{"compound": "SrMgAgAl2", "space_group": "Imm2", "method": "DFT-PBEsol", "phonon-limited resistivity at 300 K [μΩ cm]": 14.7}
{"compound": "L12 Pt3In", "space_group": "Pm-3m", "method": "DFT-r2SCAN", "phonon-limited resistivity at 300 K [μΩ cm]": 21.6}
{"compound": "CaTiNi2", "space_group": "P4/mmm", "method": "DFT-PBEsol", "phonon-limited resistivity at 300 K [μΩ cm]": 18.9}
{"compound": "HfNbCGa", "space_group": "P63mc", "system": "on the lattice of HfNbCSn", "method": "DFT-PBEsol", "phonon-limited resistivity at 300 K [μΩ cm]": 31.2}
{"compound": "Ta3C2Si", "space_group": "P6_3/mmc", "method": "DFT-r2SCAN", "phonon-limited resistivity at 300 K [μΩ cm]": 51.6}
{"compound": "NiAu3", "space_group": "P4/mmm", "method": "DFT-r2SCAN", "phonon-limited resistivity at 300 K [μΩ cm]": 3.4}
{"compound": "silver", "system": "-2% uniaxial strain along [110]", "method": "DFT-r2SCAN", "phonon-limited resistivity at 300 K [μΩ cm]": 1.7, "measured": "unstrained Ag (Fm-3m): resistivity 1.59 μΩ cm (bulk)"}
{"compound": "MnP-type WP", "space_group": "Pnma", "system": "+2% uniaxial strain along [100]", "method": "DFT-r2SCAN", "phonon-limited resistivity at 300 K [μΩ cm]": 42.2, "measured": "unstrained WP (orthorhombic MnP-type (B31), Pnma): resistivity 40 μΩ cm (single crystal, 295 K, four-probe resistivity)"}
{"compound": "Mo5RuPtAl", "space_group": "Pmm2", "method": "DFT-PBEsol", "phonon-limited resistivity at 300 K [μΩ cm]": 70.9}
{"compound": "Hf2SbS", "space_group": "R3m", "method": "DFT-r2SCAN", "remark": "doubtful", "phonon-limited resistivity at 300 K [μΩ cm]": 60.4}
{"compound": "Ti2MoSi", "space_group": "P4_2/mmc", "method": "DFT-PBEsol", "remark": "doubtful", "phonon-limited resistivity at 300 K [μΩ cm]": 81.4}
{"compound": "ScY2P", "space_group": "R-3m", "method": "DFT-r2SCAN", "phonon-limited resistivity at 300 K [μΩ cm]": 80.8}